DFT results

YSc₂AlN₄ (P1) (P1 configuration, 50% heteroatomic pairs) was studied in PET-OMAD-S (machine-learned potential), where its cell volume per atom equals 11.3 A^3/atom. Within DFT (LDA), Sn₂Ge₅C (R3m) is found to have an electronic DOS in a window of about ±0.2 eV centered on the Fermi energy of 0.084 states/eV per atom, an arithmetic mean of the Voigt and Reuss shear moduli of 49.85 GPa, a polycrystalline Young's modulus (Hill) of 122.6 GPa, a C11 of 143.9 GPa, a C12 of 43.47 GPa and a C13 of 33.28 GPa. SnO2 (P42/nmc) was studied in DFT-PBEsol (remark: doubtful: the cell is unstable against strain in DFT), where its C11 equals 274.1 GPa, its C12 equals 249.6 GPa, its C13 equals 75.94 GPa, its C33 equals 211.4 GPa, its C44 equals -16.21 GPa and its arithmetic mean of the Voigt and Reuss shear moduli equals 27.18 GPa. When SnO2 (P42/mnm) is measured, the shear modulus is 101.7 GPa. Within DFT-PBEsol, alpha-lithium metaaluminate (+1% axial strain in the [0001] direction) is found to have a cell volume per atom of 8.1 A^3/atom. Experimentally, unstrained LiAlO2 (P41212) has a volume of 10.52 Å³/atom (diffraction).